Calculated properties

[GGA-PBE] triiron tetraselenide (Pmm2, orthorhombic): heat of formation = -0.24 eV atom⁻¹; vs experiment: Fe3Se4 (C2/m): formation enthalpy -235 kJ/mol (give or take 0.044, at 298 K)